First-principles data

rev-vdW-DF2 predicts that orthorhombic BN (Fmm2, #42) (-2% uniaxial strain parallel to [001]) (remark: without LO-TO splitting) has a top optical phonon of 1398 cm⁻¹. As measured, unstrained BN (hexagonal, AA' stacking, P63/mmc) has a highest zone-centre phonon of 1367 cm⁻¹ (infrared spectroscopy).
SevenNet-l3i5 (machine-learned potential) predicts that tetragonal InPb2NbO6 (P4/mmm, #123) (remark: without LO-TO splitting) has a top optical phonon of 727 cm⁻¹.